Q: What does PET-OMat-S (machine-learned potential) give for palladium cadmium antimonide (Pd3Cd3Sb2) (Pm)?
A: The shear modulus (Hill average) is 15.69 GPa and the Young's modulus (Hill average) is 43.96 GPa.

Task: estimate the MACE-MPA-0 (machine-learned potential) result for Fe2MnNi2 intermetallic (R-3m).
Answer: shear modulus (Hill average) 77.63 GPa, Young's modulus (Hill average) 202.9 GPa, elastic constant C11 319.1 GPa, elastic constant C12 138.8 GPa, elastic constant C13 82.85 GPa and elastic constant C33 331.0 GPa

Task: estimate the MACE-MPA-0 (machine-learned potential) result for indium sodium oxide (InNaO) (P4/mmm).
Answer: shear modulus (Hill average) 37.91 GPa, Young's modulus (Hill average) 94.33 GPa, elastic constant C11 86.00 GPa, elastic constant C12 39.69 GPa, elastic constant C13 22.77 GPa and elastic constant C33 251.1 GPa

Q: What does PBEsol give for ordered Si0.5Ge0.5 (P3m1)?
A: The shear modulus (Hill average) is 56.83 GPa, the Young's modulus (Hill average) is 138.4 GPa, the elastic constant C11 is 165.3 GPa, the elastic constant C12 is 44.85 GPa and the elastic constant C13 is 35.11 GPa.

Q: What does PBE+D3(BJ) give for platinum sulfide (PtS2) (P-3m1)?
A: The shear modulus (Hill average) is 49.32 GPa, the Young's modulus (Hill average) is 116.7 GPa, the elastic constant C11 is 231.3 GPa, the elastic constant C12 is 65.22 GPa, the elastic constant C13 is 31.72 GPa and the elastic constant C33 is 38.69 GPa.

Q: What does PET-OMat-S (machine-learned potential) give for NdMo6Te8 (R-3)?
A: The shear modulus (Hill average) is 31.23 GPa, the Young's modulus (Hill average) is 79.29 GPa, the elastic constant C11 is 84.24 GPa, the elastic constant C12 is 36.04 GPa, the elastic constant C13 is 32.91 GPa and the elastic constant C33 is 161.4 GPa.

Task: estimate the PBEsol result for potassium copper manganese sulfide (KCuMnS2) (I-4m2).
Answer: shear modulus (Hill average) 19.70 GPa, Young's modulus (Hill average) 50.67 GPa, elastic constant C11 92.73 GPa, elastic constant C12 20.81 GPa, elastic constant C13 20.26 GPa and elastic constant C33 56.55 GPa

Q: What does PBEsol give for strontium lead titanium oxide (Sr2PbTiO6) (P4/mmm)?
A: The shear modulus (Hill average) is 81.52 GPa, the Young's modulus (Hill average) is 206.7 GPa, the elastic constant C11 is 283.9 GPa, the elastic constant C12 is 83.14 GPa and the elastic constant C13 is 79.60 GPa.

Experimentally, Ge (Fd-3m) has a shear modulus of 54.5 GPa (isotropic aggregate from single-crystal elastic constants). Experimentally, Ge (Fd-3m) at ambient pressure has a C11 of 129.8 GPa (single crystal, 298 K), a C12 of 49.4 GPa (298 K) and a C44 of 67 GPa (single crystal, 293 K, ultrasonic). Experimentally, Ge (cubic, Fd-3m) at ambient pressure has a Young's modulus of 130.3 GPa (298 K).
Task: estimate the PET-MAD-S 1.6 (machine-learned potential) result for diamond-cubic Ge (Fd-3m) (at 8 GPa).
Answer: shear modulus (Hill average) 40.56 GPa, Young's modulus (Hill average) 107.7 GPa, elastic constant C11 141.5 GPa, elastic constant C12 86.03 GPa and elastic constant C44 52.34 GPa

Task: estimate the SevenNet-l3i5 (machine-learned potential) result for yttrium tantalum sulfide (YTaS4) (C2/c).
Answer: shear modulus (Hill average) 27.81 GPa, Young's modulus (Hill average) 73.66 GPa, Poisson's ratio (Hill average) 0.324, longitudinal speed of sound in a polycrystal 4.623 km/s, transverse speed of sound in a polycrystal 2.358 km/s and elastic Debye temperature 280.6 K

Experimentally, AuCd (Pm-3m) has a C11 of 90.3 GPa (bcc, ordered, single crystal), a C12 of 82.9 GPa (bcc, ordered, single crystal) and a C44 of 43.9 GPa (bcc, single crystal, ordered).
Task: estimate the PET-OMat-S (machine-learned potential) result for CsCl-type AuCd.
Answer: shear modulus (Hill average) 11.10 GPa, Young's modulus (Hill average) 31.95 GPa, elastic constant C11 88.17 GPa, elastic constant C12 86.45 GPa, elastic constant C44 32.98 GPa and Poisson's ratio (Hill average) 0.439

Task: estimate the MACE-MPA-0 (machine-learned potential) result for MoAg intermetallic (Cmmm).
Answer: shear modulus (Hill average) 45.66 GPa and Young's modulus (Hill average) 126.4 GPa

Experiment gives SiC (phase not stated) a Young's modulus of 480 GPa (fibre), a Poisson's ratio of 0.19 (ceramic, sintered) and a Vickers hardness of 25 GPa (ceramic). Experiment gives SiC (α, P63mc) a shear modulus of 191 GPa (polycrystal, dynamic resonance).
Q: What does PBE+D4 give for 2H-SiC (P63mc)?
A: The shear modulus (Hill average) is 194.6 GPa, the Young's modulus (Hill average) is 451.0 GPa, the energy relative to the R-3m structure is -352.7 meV/atom, the Poisson's ratio (Hill average) is 0.159 and the Vickers hardness (empirical estimate) is 29.39 GPa.

In the lab, SrTiO3 (Pm-3m) shows a shear modulus of 116.8 GPa, a Young's modulus of 285 GPa, a C11 of 318.1 GPa (single crystal, 293 K, ultrasonic), a C12 of 105 GPa (cubic) and a C44 of 123.6 GPa (cubic, single crystal).
Task: estimate the LDA result for cubic perovskite SrTiO3.
Answer: shear modulus (Hill average) 127.5 GPa, Young's modulus (Hill average) 315.6 GPa, elastic constant C11 379.2 GPa, elastic constant C12 110.5 GPa and elastic constant C44 123.2 GPa

Q: What does PET-OMat-S (machine-learned potential) give for Fe5Pd2PtNi2 intermetallic (P4mm)?
A: The shear modulus (Hill average) is 96.60 GPa, the Young's modulus (Hill average) is 238.2 GPa, the elastic constant C11 is 319.7 GPa, the elastic constant C12 is 26.88 GPa, the elastic constant C13 is 105.2 GPa and the elastic constant C33 is 223.3 GPa.

Task: estimate the PET-OMat-S+D3(BJ) (machine-learned potential) result for ordered W0.25Mo0.75S2 (Imm2).
Answer: shear modulus (Hill average) 36.79 GPa, Young's modulus (Hill average) 91.63 GPa and Poisson's ratio (Hill average) 0.245